Computed values

Q: What does DFT-PBEsol give for CsCl-type AlCo?
A: The mass per unit volume is 6.343 g/cc, the mean distance to the closest neighbouring atom is 2.445 Å, the length of lattice vector a is 2.823 Å and the mean bond length between the Co site and its 8 nearest neighbours is 2.445 Å.
Measurements on it find a density of 6.04 g/cm³ (cubic, theoretical density) and a = 2.85 Å (CsCl type).

Task: estimate the PBEsol+D3(BJ) result for Br2CaCsI [No. 51].
Answer: V/N 37 A^3/atom

Q: What does DFT-PBE give for Rb2KVF6 [Fm-3m] (-3.6% uniaxial strain along [111])?
A: The magnetization M is 0.2 μ_B/atom.

Task: estimate the DFT (LDA) result for BiSbTe3 [No. 160].
Answer: Voigt–Reuss–Hill shear modulus 25.77 GPa, VRH-averaged elastic modulus E 64.15 GPa, elastic stiffness coefficient c11 83.47 GPa, elastic stiffness coefficient c12 21.40 GPa, elastic stiffness coefficient c13 29.58 GPa and elastic stiffness coefficient c33 53.55 GPa

Task: estimate the PBE+D3(BJ) result for GaIn3SSe3 [No. 156] (-4.5% equibiaxial strain in (0001), other strain components zero).
Answer: calculated min. direct gap 1.167 eV

Task: estimate the mBJ result for Ge3HfO8 [No. 12].
Answer: electron effective mass 0.37 mₑ

Task: estimate the DFT-PBEsol result for a sheet of CuSn3O4 (+6% uniaxial strain in its plane, at right angles to a shortest lattice vector).
Answer: mean distance to the closest neighbouring atom 2.069 Å, thickness t measured between outermost atomic centres 2.297 Å, shortest center-to-vertex distance in the Cu coordination polyhedron 1.954 Å, longest Cu–X distance (X = first-shell neighbor) 1.954 Å and in-plane transverse strain -0.477 %

Q: What does GLLB-SC give for a two-dimensional structure of SnTe?
A: The calculated min. direct gap is 0.945 eV.

Q: What does GFN1-xTB (tight binding) give for O2Ti [No. 62] (biaxial ε_∥ = -1%, (010) plane) (remark: doubtful: it relaxed to a cell whose proportions differ from the given one's by over 8%)?
A: The V/N is 15 A^3/atom.
In experiments on unstrained O2Ti (P42/mnm), the volume is 10.41 Å³/atom (diffraction).

Task: estimate the DFT-PBE result for wurtzite GaP (+2.4% [11-20] uniaxial strain, lateral dimensions fixed).
Answer: electron effective mass 0.17 mₑ
Measurements on GaP (F-43m) find an electron mass of 0.25 m_e (n-type, cyclotron mass, B along [100], pulsed-field cyclotron resonance).

Q: What does DFT-PBEsol give for Ge5Pb [No. 119]?
A: The V/N is 26 A^3/atom.

Q: What does DFT (LDA) give for BaO3Zr [No. 99] (fixed PbZrO3 cell)?
A: The calculated bandgap is 2.9 eV.
Measurements on unstrained BaO3Zr (Pm-3m) find a band gap of 4.93 eV (powder, diffuse reflectance).

Task: estimate the r²SCAN+D4 result for ordered In0.75Ga0.25N [No. 186].
Answer: calculated bandgap 0.5 eV

Task: estimate the DFT-PBEsol result for Al3P2As [P3m1].
Answer: E_f -0.5 eV per atom

Task: estimate the DFT-r2SCAN result for BrIKRb [No. 123] (biaxial ε_∥ = +1.2%, (001) plane).
Answer: hole effective mass (harmonic mean over directions) 1.423 mₑ

Q: What does PET-MAD-S 1.6+D3(BJ) (machine-learned potential) give for In4TeSeS2 [P3m1] (+1% biaxial strain in the (0001) plane)?
A: The V/N is 30 A^3/atom.

Q: What does DFT-PBE give for ordered InP0.5As0.5 [No. 156] (remark: doubtful: the gap is so narrow that the bands may be inverted)?
A: The electron effective mass is 0.03 mₑ.

Task: estimate the DFT-r2SCAN result for GaInSe3 [No. 12] (fixed InGaS3 cell).
Answer: calculated min. direct gap 0.402 eV

Task: estimate the DFT-PBEsol result for ordered BeTe0.5S0.5 [No. 115].
Answer: electron effective mass 0.34 mₑ

Q: What does SevenNet-l3i5+D3(BJ) (machine-learned potential) give for AlB2N3 [No. 194] (6 GPa)?
A: The V/N is 9 A^3/atom.

Q: What does MACE-MPA-0 (machine-learned potential) give for ordered AlP0.6As0.4 [No. 160] (ε_[0001] = +2%, uniaxial)?
A: The V/N is 22 A^3/atom.

Q: What does TPSS give for Rb2S3 [No. 36]?
A: The hole effective mass (harmonic mean over directions) is 3.312 mₑ.

Q: What does PET-OMAD-S (machine-learned potential) give for Br6CsKPb2 [No. 123]?
A: The E_f is -1.3 eV per atom.

Q: What does LDA (VWN) give for LiAsF6 [R-3] (-3% uniaxial strain along [11-20])?
A: The calculated min. direct gap is 4.981 eV.

Q: What does GFN1-xTB (tight binding) give for zinc-blende Si0.5Ge0.5 [No. 216] (remark: without LO-TO splitting)?
A: The highest-frequency Γ mode without LO–TO splitting is 332 1/cm.
Measurements on Si0.5Ge0.5 (diamond-type random alloy, Fd-3m) find a highest zone-centre phonon of 490 cm⁻¹ (film, 300 K, Raman scattering).

Q: What does DFT-PBE give for GeSi2N4 [R3m] (+3% uniaxial strain along [0001], other dimensions held)?
A: The lowest zone-center optical phonon frequency (negative if imaginary) is 209.1 1/cm and the direction-averaged optical dielectric constant is 6.015.

Q: What does DFT-PBEsol give for CeNa2Se4Y [No. 12]?
A: The E_f is -1.6 eV per atom.

Task: estimate the HSE06@PBE result for NaLi2F3 [I4/mmm] (-1% uniaxial strain along [001]).
Answer: calculated min. direct gap 9.515 eV

Task: estimate the DFT-PBE result for BiO6Pb2Ta [No. 225].
Answer: E_f -1.6 eV per atom

Task: estimate the DFT-PBEsol result for ordered Sn0.5Si0.5O2 [No. 150].
Answer: electron effective mass 0.50 mₑ

Task: estimate the DFT-r2SCAN result for BFe3Ga [No. 221] (fixed Fe3GaN cell).
Answer: magnetization M 1.1 μ_B/atom

Task: estimate the HSEsol result for BrMn2P [No. 8].
Answer: magnetization M 0.0 μ_B/atom